| formula | symmetry | system | functional | calculated band-gap energy [eV] | lab value |
|---|---|---|---|---|---|
| triclinic PS4SbTe2 | P1 | fixed AsPTe2S4 cell | B3LYP | 1.9 | - |
| cubic GeMnNSc6 | F-43m | - | DFT-r2SCAN | 0.0 | - |
| InGa3Al2As2Sb4 | P1 | P1 order with 43% unlike pairs | DFT-HSE06 | 0.9 | - |
| monoclinic CrFe3Li4O8 | P2/m | -0.8% biaxial strain parallel to (001) | DFT (LDA) | 0.0 | - |
| tetragonal Cu4Pd5 | I4/mmm | +2% biaxial strain parallel to (100) | HSE12s | 0.0 | - |
| hexagonal F6K2Zr | P-62m | - | DFT-PBEsol | 6.7 | - |
| rhombohedral B2BaGa2S7 | R32 | - | WC | 1.7 | - |
| cubic Al2NiRh | Fm-3m | - | DFT-HSE06 | 0.0 | - |
| tetragonal PbS3SnZn | I4mm | - | DFT-HSE06 | 0.5 | - |
| tetragonal SiTiV | P4/nmm | - | DFT-PBEsol | 0.0 | - |
| triclinic C15H10O2 | P-1 | at a pressure of 4.5 GPa | GW (G0W0 from PBEsol) | 2.8 | - |
| trigonal Nb3S5Se | P3m1 | fixed Re3S5Se cell | r²SCAN+rVV10 | 0.0 | - |
| C6H8O5 | P2/c | - | DFT (LDA) | 2.9 | - |
| Pd5SnAs2 | Immm | - | DFT-r2SCAN | 0.0 | - |
| monoclinic Al8C2OS7 | Cm | +1.5% (010) biaxial strain, out-of-plane dimension fixed | DD-RSH-CAM | 3.5 | - |
| hexagonal IrSiZr | P-62m | - | DFT-HSE06 | 0.0 | IrSiZr (Pnma): band gap = 0 eV (a metal, no gap) |
| La2SiO5 | C2/c | -1.5% biaxial strain in the (001) plane | DFT-HSE06 | 5.6 | La2SiO5 (P21/c): optical gap = 4.94 eV (undoped, indirect Tauc plot, diffuse reflectance) |
| layered perovskite Nb2O7Sr2 | Cmc2_1 | -4.5% biaxial strain parallel to (001) | DD-RSH-CAM | 5.9 | unstrained Nb2O7Sr2 (layered perovskite, Cmc21): band gap = 4.0 eV |
| orthorhombic Ir6NiRu | Cmmm | -1.2% biaxial strain parallel to (001) | DFT-r2SCAN | 0.0 | - |
| monoclinic Al4AsPSb2 | Cm | ε_[001] = +1.5%, uniaxial | mBJ | 1.5 | - |
| trigonal OZn | P3m1 | uniaxial [11-20] strain of +2.4%, laterally clamped | DFT-HSE06 | 2.3 | unstrained OZn (P63mc): band gap = 3.4 eV (0 K) |
| hexagonal PbTe | P6_3/mmc | ε_[0001] = +2%, uniaxial | DFT-r2SCAN | 0.4 | unstrained PbTe (cubic, Fm-3m): band gap = 0.31 eV (298 K) |
| tetragonal Ag4F2Te | I4/mmm | - | revPBE0 | 3.3 | - |
| trigonal AgCo3Cu4In4 | P3m1 | - | DFT-PBEsol | 0.0 | - |
| Sc3O4At | P4/mmm | - | DFT-HSE06 | 1.9 | - |
| A15 Cr3Rh | Pm-3n | -0.5% biaxial strain parallel to (001) | DFT-HSE06 | 0.0 | unstrained Cr3Rh (A15, Pm-3n): band gap = 0 eV (a metal, no gap) |
| thiourea phase I (CH4N2S) | - | - | rMGGAC | 4.2 | - |
| orthorhombic Al2In3P3Sb2 | Imm2 | uniaxial [100] strain of +1%, laterally clamped | evGW0@r²SCAN | 1.2 | - |
| rhombohedral CdLa2NiO6 | R-3 | - | DFT-HSE06 | 2.3 | - |
| triclinic AgBrCl3Ga | P1 | - | DFT-r2SCAN | 3.6 | - |
| orthorhombic Cu2GeS4Zn | - | ε_[010] = -0.8%, uniaxial | DFT-HSE06 | 1.8 | unstrained Cu2GeS4Zn (orthorhombic, Pmn21): band gap = 2.1 eV |
| trigonal Al6As3In2N5 | P3m1 | - | HLE17 | 0.0 | - |